At the DFT-r2SCAN level, Mg2V2CrO8 [Cmce, orthorhombic] shows a largest spin moment on one atom of 3.420 μB.
According to LDA+U, manganese(II) selenate [Cmcm, orthorhombic] (ferromagnetic (001) sheets with alternating magnetization) has a largest spin moment on one atom of 4.545 μB. In the lab, MnSeO4 (α, NiSO4 type, Cmcm) shows an ordered moment of 4.76 μB (for Mn, 5 K, neutron diffraction).
According to DFT-r2SCAN, a 2D sheet of iron trichloride has a largest spin moment on one atom of 3.986 μB.
According to PBE+U, CaHfV2O8 [I-4m2, tetragonal] has a largest spin moment on one atom of 0.000 μB.
According to PBE+U, SrScCrO4 [Pnma] has a largest spin moment on one atom of 2.840 μB.
According to PBE+U, SrCoGeO4 [Pnma] has a largest spin moment on one atom of 2.730 μB.
According to rSCAN, ScBi2FeO6 [R3, rhombohedral] has a largest spin moment on one atom of 4.087 μB.
According to vdW-DF-cx, LuVHg [Fmm2, orthorhombic] (biaxial ε_∥ = -1%, (010) plane) has a largest spin moment on one atom of 2.686 μB.
At the DFT-PBEsol level, CaY2FeO6 [R-3] shows a largest spin moment on one atom of 1.730 μB.
According to PBE+U, CaMnO2 [C2/m, monoclinic] has a largest spin moment on one atom of 4.313 μB.
According to DFT-r2SCAN, FeLa2BiO6 [R-3] has a largest spin moment on one atom of 4.089 μB.
At the revPBE level, EuPd2Ge2 [P4/nmm, tetragonal] (biaxial ε_∥ = +1.5%, (110) plane) shows a largest spin moment on one atom of 7.002 μB.
According to optB88-vdW+U, MnFeC2O6 [R-3, rhombohedral] has a largest spin moment on one atom of 4.618 μB.
At the DFT-PBE level, InCrO3 [R3c, rhombohedral] (biaxial ε_∥ = -1%, (11-20) plane) shows a largest spin moment on one atom of 2.699 μB, an energy relative to the unstrained cell of 2.052 meV/atom and a mean in-plane stress, positive in tension of -2.760 GPa. In the lab, InCrO3 (Pnma) shows an ordered moment of 2.5 μB (for Cr, at 1.5 K, by neutron diffraction, on a polycrystal).
At the DFT (LDA) level, NiAs2O6 [P-31m, trigonal] shows a largest spin moment on one atom of 1.581 μB. Experimentally, it has an ordered moment of 2.11 μB (for Ni, neutron powder diffraction).
According to DFT-r2SCAN, a sheet of V2MoReSeS7 (on the lattice of W2MoReSeS7) has a largest spin moment on one atom of 0.693 μB.
According to DFT-HSE06, CrMnP2S6 [C2, monoclinic] (biaxial ε_∥ = +1.5%, (001) plane) has a largest spin moment on one atom of 4.451 μB.
According to PBE+U, K2Na6Mn5O10 [Cm] has a largest spin moment on one atom of 3.650 μB.
According to DFT-PBE, Co6CuSn4 [R-3m, rhombohedral] has a largest spin moment on one atom of 0.860 μB.
At the DFT-HSE06 level, SrV2P4O14 [P-1, triclinic] (ε_[010] = +1.5%, uniaxial) shows a largest spin moment on one atom of 1.864 μB.
At the optB88-vdW+U level, EuPb3 [P4/mmm, tetragonal] shows a largest spin moment on one atom of 6.746 μB.
According to PBE+U, NaBaCrO3 [Cmce] has a largest spin moment on one atom of 2.970 μB.
At the PBE+U level, Ca3RhCrO6 [R-3c] shows a largest spin moment on one atom of 2.960 μB.
At the DFT-PBE level, lanthanum titanium trioxide [P3m1, trigonal] (lattice parameters set to LaLuO3 values) (remark: doubtful) shows a largest spin moment on one atom of 0.868 μB. Experiment gives unstrained LaTiO3 (orthorhombic, Pnma) an ordered moment of 0.46 μB (for Ti).
At the rev-vdW-DF2 level, FeNiCl4 [C2/m, monoclinic] (ε_[010] = +0.8%, uniaxial) shows a largest spin moment on one atom of 3.545 μB, an energy relative to the unstrained cell of 0.175 meV/atom and a uniaxial stress, positive in tension of 0.558 GPa.
According to DFT-HSE06, RuBiFe2O6 [R3, rhombohedral] (remark: doubtful) has a largest spin moment on one atom of 4.099 μB.
According to DFT-PBE, TmHg [Pm-3m, cubic] has a largest spin moment on one atom of 1.286 μB.
According to DFT-PBEsol, Rb6MnO4 [P6_3mc, hexagonal] (remark: not the ground state) has a largest spin moment on one atom of 3.436 μB.
According to DFT-r2SCAN, FeB2N3 [R32, rhombohedral] (moments aligned ferromagnetically) has a largest spin moment on one atom of 0.670 μB.
According to PBE+U, GdRu2Fe2Ge2 [Pnnm, orthorhombic] has a largest spin moment on one atom of 6.950 μB.
At the DFT-r2SCAN level, KNaFeF4 [I4mm, tetragonal] (ε_[001] = +2%, uniaxial) shows a largest spin moment on one atom of 3.361 μB.
At the DFT-r2SCAN level, Y3Fe5GeO14 [P3, trigonal] shows a largest spin moment on one atom of 4.040 μB.